DFT results

DFT-PBEsol gives RbLi4La (space group P6/mmm) a lattice constant a of 5.222 Å, a lattice parameter c of 8.857 Å, a mass density of 2.002 g/cm³, a mean nearest-neighbour (NN) spacing of 3.270 Å, a shortest La nearest-neighbour distance of 3.392 Å and a maximum first-shell bond length around lanthanum of 3.392 Å.
DFT-PBEsol predicts that TiNb<sub>2</sub>N<sub>3</sub> (space group P4/mmm) has a lattice constant a of 3.062 Å, a lattice parameter c of 12.97 Å, a mass density of 7.527 g/cm³, a mean nearest-neighbour (NN) spacing of 2.140 Å, a shortest Ti nearest-neighbour distance of 2.127 Å and a maximum first-shell bond length around titanium of 2.166 Å.
DFT-PBE gives CaMnTe<sub>2</sub> (space group C2/m) a lattice constant a of 7.509 Å, a lattice parameter b of 4.306 Å, a lattice parameter c of 7.493 Å, a mass density of 5.096 g/cm³, a mean nearest-neighbour (NN) spacing of 2.996 Å and a cell angle beta (conventional cell) of 109.6 degrees.
DFT-PBEsol predicts that Ta<sub>5</sub>NbN<sub>6</sub> (space group R3) (at p = 12 GPa) has a lattice constant a of 5.311 Å, a lattice parameter c of 18.07 Å, a mass density of 12.21 g/cm³, a mean nearest-neighbour (NN) spacing of 1.947 Å, a shortest N nearest-neighbour distance of 1.945 Å and a maximum first-shell bond length around nitrogen of 2.084 Å.
DFT-PBE gives MgZn<sub>3</sub>S<sub>4</sub> (space group Pmm2) (ε<sub>biax</sub> = +2% in the (001) plane) a lattice constant a of 3.970 Å, a lattice parameter b of 7.949 Å, a lattice parameter c of 5.370 Å, a mass density of 3.417 g/cm³, a mean nearest-neighbour (NN) spacing of 2.382 Å and a shortest Zn nearest-neighbour distance of 2.362 Å.
DFT-r2SCAN predicts that TlSe (space group P6<sub>3</sub>/mmc) (ε<sub>biax</sub> = +1% in the (0001) plane) has a lattice constant a of 5.177 Å, a lattice parameter c of 5.796 Å, a mass density of 6.995 g/cm³, a mean nearest-neighbour (NN) spacing of 2.898 Å, a shortest Se nearest-neighbour distance of 2.898 Å and a maximum first-shell bond length around selenium of 2.989 Å. When unstrained TlSe (tetragonal, I4/mcm) is measured, the density is 8.15 g/cm³.
DFT-PBEsol gives LiCl (space group P63mc) (-2.4% biaxial strain in the (0001) plane) a lattice constant a of 3.789 Å, a lattice parameter c of 6.323 Å, a mass density of 1.791 g/cm³, a mean nearest-neighbour (NN) spacing of 2.332 Å, a shortest Li nearest-neighbour distance of 2.332 Å and a maximum first-shell bond length around lithium of 2.352 Å. Measurements on LiCl (P63mc) find a = 3.852, c = 6.118 Å (film, 223 K, powder X-ray diffraction). Measurements on unstrained LiCl (rock salt, Fm-3m) find a density of 2.068 g/cm³ (295 K, X-ray density).
DFT-PBE predicts that MoCoB (space group Pnma) (ε<sub>biax</sub> = -1% in the (010) plane) has a lattice constant a of 5.682 Å, a lattice parameter b of 3.270 Å, a lattice parameter c of 6.540 Å, a mass density of 9.055 g/cm³, a mean nearest-neighbour (NN) spacing of 2.181 Å and a shortest B nearest-neighbour distance of 2.082 Å. As measured, MoCoB (Pnma) has a = 5.741, b = 3.232, c = 6.634 Å (diffraction, on the paper's own axes).
DFT-PBEsol predicts that an atomically thin sheet of InS has a lattice constant a of 3.832 Å, a mean nearest-neighbour (NN) spacing of 2.514 Å, a geometric thickness (center to center of the outermost atoms) of 5.155 Å, a shortest In nearest-neighbour distance of 2.514 Å and a maximum first-shell bond length around indium of 2.770 Å.
DFT-PBE gives ScIn<sub>3</sub>O<sub>6</sub> (space group R3) a lattice constant a of 5.523 Å, a lattice parameter c of 14.71 Å, a mass density of 6.221 g/cm³ and a mean nearest-neighbour (NN) spacing of 2.127 Å.
DFT-PBEsol predicts that LiMg14BiO16 (space group P4/mmm) has a lattice constant a of 8.583 Å, a lattice parameter c of 4.316 Å, a mass density of 4.241 g/cm³, a mean nearest-neighbour (NN) spacing of 2.054 Å, a shortest Li nearest-neighbour distance of 2.158 Å and a maximum first-shell bond length around lithium of 2.196 Å.
PBE+U predicts that EuCu9Si4 (space group I4/mcm) has a lattice constant a of 8.160 Å and a lattice parameter c of 11.65 Å.
DFT-PBEsol predicts that MnB2VO6 (space group R-3) has a lattice constant a of 4.630 Å, a lattice parameter c of 14.46 Å, a mass density of 4.149 g/cm³, a mean nearest-neighbour (NN) spacing of 1.512 Å, a shortest B nearest-neighbour distance of 1.383 Å and a maximum first-shell bond length around boron of 1.383 Å.
rVV10 gives WMoTe4 (space group Pm) a lattice constant a of 6.393 Å, a lattice parameter b of 3.556 Å, a lattice parameter c of 14.22 Å, a mass density of 8.117 g/cm³, a mean nearest-neighbour (NN) spacing of 2.785 Å and a cell angle beta (conventional cell) of 90.06 degrees.
DFT-PBEsol predicts that A15 V<sub>3</sub>Co has a lattice constant a of 4.603 Å, a mass density of 7.213 g/cm³, a mean nearest-neighbour (NN) spacing of 2.369 Å, a shortest V nearest-neighbour distance of 2.301 Å and a maximum first-shell bond length around vanadium of 2.818 Å. Experimentally, V3Co (Pm-3n) has a = 4.676 Å (A15).
PBE+U gives Mn<sub>2</sub>PdCu<sub>3</sub>O<sub>6</sub> (space group C2) a lattice constant a of 5.157 Å, a lattice parameter b of 9.353 Å, a lattice parameter c of 6.176 Å and a cell angle beta (conventional cell) of 108.4 degrees.
PBE+D3(BJ) predicts that tetradymite-type Sb<sub>2</sub>SeTe<sub>2</sub> (space group R-3m) (ε<sub>biax</sub> = +1% in the (0001) plane) has a lattice constant a of 4.230 Å, a lattice parameter c of 28.98 Å, a mass density of 6.409 g/cm³, a mean nearest-neighbour (NN) spacing of 2.996 Å, a shortest Sb nearest-neighbour distance of 2.995 Å and a maximum first-shell bond length around antimony of 3.003 Å. Experiment gives unstrained Sb2SeTe2 (rhombohedral tetradymite, R-3m) a = 4.178, c = 29.896 Å (300 K, hexagonal setting, powder XRD).
DFT-PBEsol gives fergusonite YNbO4 (space group C2/c) (-0.8% uniaxial strain along [100]) a lattice constant a of 6.940 Å, a lattice parameter b of 10.92 Å, a lattice parameter c of 5.046 Å, a mass density of 5.644 g/cm³, a mean nearest-neighbour (NN) spacing of 1.952 Å and a shortest O nearest-neighbour distance of 1.854 Å. Experiment gives YNbO4 (C2/c) a = 7.645, b = 10.999, c = 5.317 Å (structure refinement by Weitzel & Schröcke, on the paper's own axes). Experiment gives unstrained YNbO4 (β-fergusonite, C2/c) a density of 5.57 g/cm³ (calculated from cell).
DFT-PBE predicts that AgPd (space group P3m1) (ε<sub>biax</sub> = +1.2% in the (11-20) plane) has a lattice constant a of 2.864 Å, a lattice parameter c of 9.488 Å, a mass density of 10.68 g/cm³, a mean nearest-neighbour (NN) spacing of 2.816 Å, a shortest Pd nearest-neighbour distance of 2.816 Å and a maximum first-shell bond length around palladium of 2.874 Å.
DFT-PBEsol predicts that Nb<sub>2</sub>TiVSi<sub>4</sub> (space group Pmm2) (+2.4% uniaxial strain parallel to [100]) has a lattice constant a of 3.348 Å, a lattice parameter b of 7.672 Å, a lattice parameter c of 4.558 Å, a mass density of 5.630 g/cm³, a mean nearest-neighbour (NN) spacing of 2.545 Å and a shortest V nearest-neighbour distance of 2.503 Å.
DFT-PBEsol gives PtPb4 (space group P4/nbm) a lattice constant a of 6.715 Å, a lattice parameter c of 5.885 Å, a mass density of 12.81 g/cm³, a mean nearest-neighbour (NN) spacing of 2.897 Å, a shortest Pb nearest-neighbour distance of 2.897 Å and a maximum first-shell bond length around lead of 3.749 Å. In experiments on PtPb4 (P4/nbm), a = 6.666, c = 5.978 Å (powder X-ray diffraction).
DFT-r2SCAN predicts that HfW<sub>2</sub>TiO<sub>8</sub> (space group Cmmm) has a lattice constant a of 6.688 Å, a lattice parameter b of 6.903 Å, a lattice parameter c of 5.902 Å, a mass density of 8.800 g/cm³, a mean nearest-neighbour (NN) spacing of 1.992 Å and a shortest Hf nearest-neighbour distance of 2.047 Å.
DFT-PBE predicts that Pt<sub>2</sub>GeSi (space group Pmc2<sub>1</sub>) (ε<sub>biax</sub> = -1% in the (001) plane) has a lattice constant a of 3.659 Å, a lattice parameter b of 6.029 Å, a lattice parameter c of 5.807 Å, a mass density of 12.72 g/cm³, a mean nearest-neighbour (NN) spacing of 2.456 Å and a shortest Pt nearest-neighbour distance of 2.420 Å.
DFT-PBEsol predicts that LiAgP<sub>2</sub>S<sub>6</sub> (space group C2) (ε<sub>biax</sub> = -1% in the (010) plane) has a lattice constant a of 10.97 Å, a lattice parameter b of 6.898 Å, a lattice parameter c of 6.540 Å, a mass density of 3.063 g/cm³, a mean nearest-neighbour (NN) spacing of 2.145 Å and a shortest Ag nearest-neighbour distance of 2.584 Å.
PBE+U predicts that Na<sub>2</sub>Cr<sub>2</sub>MnO<sub>7</sub> (space group P-42<sub>1</sub>m) has a lattice constant a of 8.407 Å and a lattice parameter c of 5.259 Å.
DFT-PBE predicts that WV<sub>3</sub>O<sub>8</sub> (space group Pmmm) has a lattice constant a of 2.865 Å, a lattice parameter b of 6.574 Å, a lattice parameter c of 6.666 Å, a mass density of 6.146 g/cm³ and a mean nearest-neighbour (NN) spacing of 1.945 Å.
DFT-PBEsol gives Zn<sub>3</sub>SSe<sub>2</sub> (space group I-4m2) (-3% uniaxial strain parallel to [001]) a lattice constant a of 3.967 Å, a lattice parameter c of 16.12 Å, a mass density of 5.053 g/cm³, a mean nearest-neighbour (NN) spacing of 2.382 Å, a shortest S nearest-neighbour distance of 2.341 Å and a maximum first-shell bond length around sulfur of 2.341 Å.
DFT-PBEsol predicts that hexagonal MoP has a lattice constant a of 3.207 Å, a lattice parameter c of 3.173 Å, a mass density of 7.458 g/cm³ and a mean nearest-neighbour (NN) spacing of 2.438 Å. As measured, it has a = 3.23 Å (hP2) and a density of 7.34 g/cm³.
DFT-PBE gives AuInSe<sub>2</sub> (space group P3m1) a lattice constant a of 4.364 Å, a mass density of 6.503 g/cm³ and a mean nearest-neighbour (NN) spacing of 2.612 Å.
DFT-PBE gives 2H-CuInO<sub>2</sub> (ε<sub>biax</sub> = +3.6% in the (0001) plane) a lattice constant a of 3.481 Å, a lattice parameter c of 11.39 Å, a mass density of 5.846 g/cm³, a mean nearest-neighbour (NN) spacing of 1.941 Å, a shortest Cu nearest-neighbour distance of 1.838 Å and a maximum first-shell bond length around copper of 1.838 Å.
PBE+D3(BJ) gives AuTeI (space group P2<sub>1</sub>/c) (ε<sub>biax</sub> = +3% in the (010) plane) a lattice constant a of 7.254 Å, a lattice parameter b of 7.303 Å, a lattice parameter c of 7.644 Å, a mass density of 7.689 g/cm³, a mean nearest-neighbour (NN) spacing of 2.688 Å and a shortest Te nearest-neighbour distance of 2.674 Å. Measurements on AuTeI (P21/c) find a = 7.313, b = 7.624, c = 7.255 Å (crystal structure determination, on the paper's own axes).
DFT-PBE predicts that MoSi2-type HfPd<sub>2</sub> (ε<sub>biax</sub> = +2.4% in the (001) plane) has a lattice constant a of 3.510 Å, a lattice parameter c of 8.584 Å, a mass density of 12.29 g/cm³, a mean nearest-neighbour (NN) spacing of 2.804 Å, a shortest Pd nearest-neighbour distance of 2.784 Å and a maximum first-shell bond length around palladium of 2.905 Å. As measured, unstrained HfPd2 (MoSi2 type, I4/mmm) has a = 3.399, c = 8.658 Å.